TiTa (R-3m, No. 166)
functional: PBE
N(E) within ~0.2 eV of E<sub>F</sub>: 1.546 states/eV per atom
Fermi velocity averaged over the Fermi surface: 4.022 10⁵ m/s
relative energy vs. the P-6m2 polymorph: -10.29 meV atom⁻¹

SnMoSe3S, sheet
functional: PBE
calculated E<sub>gap</sub>: 0.00 eV

VO2 (Pmc21), +4.5% biaxial strain in the (001) plane, other dimensions held
functional: revTPSS
remark: not the ground state
largest local spin magnetic moment μ<sub>spin</sub>: 0.954 μB
E<sub>strained</sub> − E<sub>unstrained</sub>: 52.47 meV atom⁻¹
average in-plane normal stress (+ tensile, − compressive): 17.83 GPa

Ta<sub>4</sub>NbVN<sub>6</sub> (P-6, No. 174), at a pressure of 5 GPa
functional: r2SCAN
calculated E<sub>gap</sub>: 0.00 eV

HfGe<sub>3</sub>Si<sub>2</sub>N<sub>8</sub> (Pm, No. 6)
functional: PBE
average volume per atom: 12.7 Å³/atom

MgO (magnesia) (P4<sub>2</sub>/mnm, No. 136)
functional: LAK
average volume per atom: 12.4 Å³/atom
observed: MgO (Fm-3m): volume 9.33 Å³/atom (298 K, diffraction)

2H-gallium antimonide, uniaxial strain ε = -2.4% along [11-20]
functional: SevenNet-l3i5 (machine-learned potential)
remark: without LO-TO splitting
maximum zone-center phonon frequency (no LO-TO splitting): 178 cm-1
observed: unstrained GaSb (zinc blende, F-43m): highest zone-centre phonon 225.6 cm⁻¹ (Raman scattering)

GeSi3O8 (P3), -1.5% biaxial strain in the (0001) plane
functional: r2SCAN
reciprocal of the direction-averaged inverse hole effective mass: 1.908 m_0
E<sub>strained</sub> − E<sub>unstrained</sub>: 2.033 meV atom⁻¹
average in-plane normal stress (+ tensile, − compressive): -1.032 GPa

Al<sub>3</sub>P<sub>2</sub>As (P3m1, No. 156)
functional: PET-OMAD-S (machine-learned potential)
average volume per atom: 21.2 Å³/atom

TiSi<sub>7</sub>C<sub>8</sub> (P3m1, No. 156), under biaxial strain of -4.5% in the (0001) plane
functional: LDA
out-of-plane strain normal to (0001): 1.389 %

Ga2AlNP2 (Imm2)
functional: PBE+D3(BJ)
remark: without LO-TO splitting
maximum zone-center phonon frequency (no LO-TO splitting): 532 cm-1

Cu (Fm-3m), at 3 GPa
functional: GFN1-xTB (tight binding)
average volume per atom: 13.5 Å³/atom
observed: Cu (Fm-3m) at ambient pressure: volume 11.58 Å³/atom (diffraction)